DFT results

## cubic barium zirconate
PBEsol results
longitudinal wave velocity of the polycrystalline aggregate: 6.853 km/s
transverse elastic wave velocity in the polycrystal: 3.965 km/s
Debye characteristic temperature from elastic data: 535.5 K
lab value: Debye temperature 544 K (from elastic constants, ultrasonic pulse echo)

## zinc-blende GaP (space group F-43m)
PBE+D3 results
longitudinal wave velocity of the polycrystalline aggregate: 5.991 km/s
transverse elastic wave velocity in the polycrystal: 3.526 km/s
Debye characteristic temperature from elastic data: 423.9 K
lab value: longitudinal speed of sound 6.32 km/s (298 K), transverse speed of sound 3.75 km/s, Debye temperature 446 K (sphalerite)